Calculated properties

InB3N4 in P-43m, +1.5% biaxial strain in the (001) plane, other dimensions held
functional: MACE-MPA-0 (machine-learned potential)
elastic strain energy: 6.099 meV atom⁻¹
avg. in-plane stress (+ = tension): 7.901 GPa

rhombohedral potassium lanthanum oxide KLaO₂ in R3̄m
functional: DFT (LDA)
volume: 17.5 Å^3/atom
observed: volume = 18.49 Å³/atom (diffraction)

rocksalt NaBr in Fm3̄m
functional: DFT-PBE
Poisson's ratio (Hill): 0.257
polycrystalline P-wave velocity: 3.331 km/s
transverse sound velocity vt of the polycrystalline aggregate: 1.905 km/s
θD from the mean sound velocity: 208.5 K
observed: Poisson's ratio = 0.264 (rock salt, 295 K, Hill average of single-crystal elastic constants, ultrasonic pulse), longitudinal speed of sound = 3.28 km/s (at 298 K), transverse speed of sound = 1.89 km/s (at 298 K), Debye temperature = 225 K (from elastic constants at 4.2 K)

CoNi3Si8 in Pm-3m
functional: DFT-PBEsol
Γ-point frequency of the computational cell's topmost phonon branch: 435.8 cm-1

face-centered cubic Pt
functional: GFN1-xTB (tight binding)
second-order elastic constant C11: 197.8 GPa
second-order elastic constant C12: 192.5 GPa
second-order elastic constant C44: -33.41 GPa
observed: C11 = 347 GPa (cubic, single crystal, 298 K), C12 = 250.7 GPa (single crystal, 300 K), C44 = 76.5 GPa (fcc)

cubic perovskite CsCaBr3 in Pm-3m
functional: DFT-PBEsol
remark: doubtful
directionally averaged hole effective mass (harmonic mean): 1.275 m₀

tetragonal titanium molybdenum nitride TiMoN in I4̄m2
functional: DFT-PBEsol
softest optical mode frequency at q = 0 (negative if unstable): 177.8 cm-1

wurtzite AlSb
functional: DFT-PBEsol
directionally averaged hole effective mass (harmonic mean): 0.209 m₀
VRH shear modulus G: 28.02 GPa
isotropic Young's modulus in the Voigt–Reuss–Hill (VRH) scheme: 71.63 GPa
second-order elastic constant C11: 95.09 GPa
second-order elastic constant C12: 37.41 GPa
observed: AlSb (F-43m): hole mass = 0.4 m_e, shear modulus = 31.9 GPa; AlSb (zincblende, F-43m): Young's modulus = 79.4 GPa (isotropic polycrystal average)

2H-SiC in P6₃mc, at 20 gigapascals
functional: SCAN
volume: 9.5 Å^3/atom
observed: SiC (P63mc) at ambient pressure: volume = 10.34 Å³/atom (diffraction)

trigonal BaAlGeH in P3m1, +0.8% uniaxial strain parallel to [0001]
functional: DFT-PBEsol
unit cell dimension a: 4.323 Å
length of lattice vector c: 5.143 Å
D_calc: 4.745 g/cc
avg. NN distance rNN: 2.149 Å
distance from hydrogen to the closest atom in its first coordination shell: 1.743 Å
d_max from H to its first coordination shell: 1.743 Å
observed: unstrained BaAlGeH (P3m1): a = 4.345 Å (powder diffraction)

zincblende ZnO, +2.4% uniaxial strain parallel to [110]
functional: DFT-PBE
directionally averaged hole effective mass (harmonic mean): 0.315 m₀
elastic strain energy: 2.329 meV atom⁻¹
uniaxial stress (tension positive): 2.604 GPa
observed: unstrained ZnO (P63mc): hole mass = 0.59 m_e (overall value)

CaC₂-I in I4/mmm, -3% uniaxial strain parallel to [110]
functional: PBEsol+D3
calculated direct gap Eg,dir: 1.843 eV

Cs₂AgSbCl₆ double perovskite in Fm3̄m, at 4 gigapascals
functional: HSE06@PBE
calculated electronic band gap: 2.01 eV

wurtzite GaN in P6₃mc, at 9 gigapascals
functional: DFT-PBEsol
calculated direct gap Eg,dir: 2.176 eV
observed: GaN (P63mc) at ambient pressure: band gap = 3.4 eV (bulk)

cubic MoV₂ intermetallic in Fd3̄m
functional: MACE-MPA-0 (machine-learned potential)
remark: without LO-TO splitting
highest Γ-point phonon frequency: 227 cm-1

hexagonal lanthanum gold germanide LaAuGe in P6₃mc, -1.5% (0001) biaxial strain
functional: DFT-PBE
calculated electronic band gap: 0.00 eV